Task: estimate the SevenNet-l3i5 (machine-learned potential) result for RuCoAl2 (P4/mmm) (under biaxial strain of -0.8% in the (001) plane).
Answer: lowest optical phonon frequency at Γ (imaginary shown as negative) 139.1 1/cm

Q: What does PBE give for Mo12NiAl3 (Pmmm)?
A: The volume per atom is 15.1 A^3/atom.

Task: estimate the PBE+D2 result for D022 VNi3 (I4/mmm).
Answer: electronic DOS in a window of about ±0.2 eV centered on the Fermi energy 0.654 states/eV per atom and avg. Fermi velocity vF 2.757 10⁵ m/s

Q: What does LDA give for WMo4 (I4/m) (under biaxial strain of +1.5% in the (100) plane)?
A: The volume per atom is 15.4 A^3/atom.

Task: estimate the LDA result for GeSi2O6 (C222) (under biaxial strain of +1.2% in the (100) plane).
Answer: calculated min. direct gap 4.541 eV

Task: estimate the rigid-ion Morse (force field) result for Ge3SiO8 (P2) (-2.25% biaxial strain in the (100) plane).
Answer: volume per atom 8.9 A^3/atom

Task: estimate the PBEsol result for CsLiAu2 (P4/mmm) (at 2 GPa).
Answer: cell length a 3.344 angstrom, lattice constant c 7.923 angstrom, volumetric mass density 10.00 g/cm³, avg. NN distance rNN 2.898 angstrom and average distance from the Cs site to its 12 nearest neighbors 3.438 angstrom

Task: estimate the PET-OMAD-S (machine-learned potential) result for HfZrGe2O8 (P2) (+1.12% shear deformation between [010] and [001]).
Answer: elastic strain energy 0.229 meV atom⁻¹ and τ_shear 0.538 GPa

Task: estimate the PBE result for CdMg2SeTe2 (P3m1).
Answer: formation energy per atom -0.84 eV per atom

Q: What does PBE give for TiGeO4 (Cmmm)?
A: The formation energy per atom is -2.32 eV per atom.

Task: estimate the rev-vdW-DF2 result for Al3B5N8 (Pmm2).
Answer: calculated electronic band gap 3.41 eV

Task: estimate the PBEsol result for Au3Ag4In5 (Cm) (under biaxial strain of -0.75% in the (010) plane) (remark: doubtful).
Answer: elastic strain energy 0.670 meV atom⁻¹

Q: What does PBE give for Mg2AuCu3 (R-3m) (+0.75% biaxial strain in the (0001) plane)?
A: The cell length a is 5.036 angstrom, the lattice constant c is 13.00 angstrom, the volumetric mass density is 7.609 g/cm³, the avg. NN distance rNN is 2.682 angstrom, the shortest Au–X distance (X in the first shell) is 2.609 angstrom and the maximum first-shell Au–neighbour separation r_max is 2.963 angstrom.

Q: What does B3PW91 give for wurtzite AlP (P6_3mc)?
A: The calculated min. direct gap is 3.739 eV.
In experiments on AlP (zincblende, F-43m), the smallest direct gap is 3.62 eV (300 K, excitonic gap, photoluminescence).

Task: estimate the LAK result for a two-dimensional crystal of TiSn2Se6 (uniaxially strained by +3% along a shortest lattice vector, transverse dimensions unchanged).
Answer: E_vac − E_CBM 5.63 eV

Q: What does PBE+D3 give for Ag2CuIn3Sn2 (Pm)?
A: The electronic DOS in a window of about ±0.2 eV centered on the Fermi energy is 0.430 states/eV per atom.

Q: What does PW91 give for KLaTi2O6 (Amm2) (biaxially strained by +1% in the (001) plane, cell otherwise fixed)?
A: The elastic strain energy is 2.783 meV atom⁻¹ and the average of the two in-plane principal stresses (tension taken as positive) is 3.601 GPa.

Q: What does PBE give for ZrNbMn (Imma)?
A: The volume per atom is 17.3 A^3/atom.

Task: estimate the MACE-MPA-0 (machine-learned potential) result for FeCo2Ni (Pmm2).
Answer: formation energy per atom 0.02 eV per atom

Q: What does LDA give for HfZrN2 (Pmma)?
A: The calculated electronic band gap is 0.00 eV.

Task: estimate the PET-OMAD-S (machine-learned potential) result for α-quartz SiO2 (P3221).
Answer: lowest optical phonon frequency at Γ (imaginary shown as negative) 123.1 1/cm

Task: estimate the HSE06@PBE result for wurtzite ZnTe (P6_3mc).
Answer: calculated electronic band gap 2.25 eV
In experiments on ZnTe (P63mc), the band gap is 2.3 eV (nanostructure, micro-photoluminescence of single nanowires at room temperature).

Task: estimate the r²SCAN result for m-LaNbO4.
Answer: calculated min. direct gap 4.308 eV
Measurements on it find a band gap of 4.35 eV (monoclinic fergusonite, powder, UV-vis diffuse reflectance).

Task: estimate the PBE result for NaTl (P4/mmm) (P4/mmm order).
Answer: formation energy per atom -0.08 eV per atom
When NaTl (Fd-3m) is measured, the formation enthalpy is -9 kcal/mol (298 K).

Task: estimate the r²SCAN+rVV10 result for zinc blende YN.
Answer: transverse elastic wave velocity in the polycrystal 2.648 km/s and ΘD (elastic) 338.3 K

Task: estimate the r²SCAN result for ZrVN2 (P4/mmm) (remark: doubtful).
Answer: volume per atom 10.9 A^3/atom

Task: estimate the LDA result for Cd3ZnS4 (Cm).
Answer: formation energy per atom -0.72 eV per atom

Task: estimate the PBEsol result for NbSnS4 (Cmmm).
Answer: cell length a 8.324 angstrom, lattice parameter b 8.465 angstrom, lattice constant c 3.689 angstrom, volumetric mass density 4.342 g/cm³ and avg. NN distance rNN 2.455 angstrom

Task: estimate the PBEsol result for SrPd2Si2 (I4/mmm).
Answer: volume per atom 18.1 A^3/atom

Task: estimate the GW (G0W0@PBE) result for B2 RbCl (biaxially strained by +3% in the (111) plane, cell otherwise fixed).
Answer: calculated min. direct gap 7.403 eV
When unstrained RbCl (Fm-3m) is measured, the band gap is 8.3 eV.

Task: estimate the PET-OMAD-S+D3(BJ) (machine-learned potential) result for KMgScN2 (P-4m2) (+2.4% uniaxial strain along [001]) (remark: without LO-TO splitting).
Answer: ω_max(Γ) 525 1/cm

Task: estimate the PBEsol result for VPtSi (F-43m) (same cell size and shape as TaPtSi).
Answer: avg. NN distance rNN 2.577 angstrom and average distance from the V site to its 4 nearest neighbors 2.577 angstrom